Calculated properties

Formula & Symmetry & Theory & Volume per atom [Å^3/atom] & measured \\
\hline
cubic YPt2Sn & No. 225 & PET-OMAD-S (machine-learned potential) & 19.0 & - \\
hexagonal ZrIr3 & No. 194 & DFT (r2SCAN) & 15.6 & ZrIr3 (Pm-3m): volume 15.33 Å³/atom (diffraction) \\
MgCu2 Laves phase & - & EAM (force field) & 15.2 & volume 14.42 Å³/atom (diffraction) \\
RhPtNiAl3 & P4mm & DFT (PBEsol) & 13.1 & - \\